Simulation summary

| Compound | Symmetry | System | Theory | Volume [Å³ per atom] | experimental value |
|---|---|---|---|---|---|
| In4IrK | P4/nbm | no spin | r2SCAN | 29.4 | - |
| Sn3Mg3Cs2O10 | C2/m | - | r2SCAN | 15.2 | - |
| KSbS2 | C2/c | - | PBE | 31.2 | - |
| Th2LaO4N | Imm2 | - | r2SCAN | 17.0 | - |
| InAuTi | F-43m | - | r2SCAN | 20.7 | - |
| Na5LiSi2O7 | P1 | - | r2SCAN | 12.1 | - |
| HfCu2Te3 | C2/m | - | r2SCAN | 25.1 | volume = 24.42 Å³/atom (diffraction) |
| Rb2O | I4/m | - | r2SCAN+rVV10 | 35.3 | Rb2O (Fm-3m): volume = 25.52 Å³/atom (diffraction) |
| VCsF4 | P4/mmm | - | HSE06 | 17.3 | - |
| La2CBr2 | P-3m1 | - | r2SCAN+rVV10 | 28.2 | - |
| Li3K3P2 | R-3m | - | LAK | 26.2 | - |
| RbVF3 | P63mc | - | r2SCAN+U | 16.7 | RbVF3 (Pm-3m): volume = 14.63 Å³/atom (diffraction) |
| PtK2Cl4 | P4/mmm | - | r2SCAN+rVV10 | 27.9 | volume = 29.23 Å³/atom (diffraction) |
| La3Mo4O16F | P-1 | - | r2SCAN+rVV10 | 15.2 | - |
| ZnPdYSi2 | I-4m2 | - | r2SCAN | 16.8 | - |
| Ni16Mn6Si7 G-phase | - | - | r2SCAN | 11.6 | volume = 11.96 Å³/atom (diffraction) |